Q: What does AM05 give for tetragonal Br5CsPb2?
A: The bulk elastic modulus is 12 GPa.
As measured, it has a bulk modulus of 11.5 GPa (tetragonal layered, high-pressure diffraction).

Task: estimate the r2SCAN0 result for tetratitanium heptoxide (Ti4O7) (P-1).
Answer: volume 11 Å3/atom
As measured, it has a volume of 10.57 Å³/atom (diffraction).